1. SrAg2P (space group I-4m2): SCAN+rVV10 (remark: doubtful: it includes the strain energy of another functional's geometry) heat of formation -0.4 eV/atom
2. copper gallium iodide CuGaI4 (space group I-4, No. 82), at 1 GPa: HSE wavenumber of the lowest-lying optical phonon at the Brillouin zone centre (negative if imaginary) 40.64 cm^-1
3. SrCd5O6 (space group C2/m): r²SCAN+rVV10 atomic volume 13 Å³ per atom
4. intermetallic Ca2AuIn3 (space group Cm, No. 8): BEEF-vdW (remark: doubtful: it includes the strain energy of another functional's geometry) heat of formation -0.5 eV/atom
5. silver sodium tin chloride AgNaSn2Cl6 (space group R3, No. 146): r²SCAN static dielectric constant κ 8
6. MgGeN2 (space group I-42d, No. 122): M06-SX calculated band gap 4.4 eV; vs measured: MgGeN2 (Pna21): band gap = 4.28 eV (film, optical transmittance)
7. intermetallic Co4Ag (space group Immm, No. 71): GGA-PBEsol magnetic moment per atom 1.3 μ_B/atom
8. Al2PAs (space group P-4m2): r²SCAN0 calculated band gap 3.0 eV